Computed values

orthorhombic iron disilicide (Cmce) / DFT-PBEsol / a-axis length: 9.783 angstrom / length of lattice vector b: 7.708 angstrom / c-axis length: 7.745 angstrom [measured: a = 9.877, b = 7.814, c = 7.83 Å (beta, orthorhombic, Cmce setting, powder XRD, on the paper's own axes)]
monoclinic MnS6Ti2 (C2/m) / r2SCAN+rVV10 / volumetric mass density: 3.330 g cm⁻³ / average distance from each atom to its closest neighbor: 2.378 angstrom / a-axis length: 12.87 angstrom / length of lattice vector b: 3.395 angstrom / c-axis length: 8.225 angstrom / β (conventional cell): 107.8 degrees
triclinic CoCu4S7SiSn (P1) / DFT (LDA) (remark: not the ground state; doubtful: it includes the strain energy of another functional's geometry) / ΔHf: -0.46 eV/atom
tetragonal Ba2Pd4Sb3Sc (P-4m2), V(Ba)[0] defect, 30-atom simulation cell / DFT-PBEsol / density of states N(E) averaged over approximately EF ± 0.4 eV: 0.570 states/eV per atom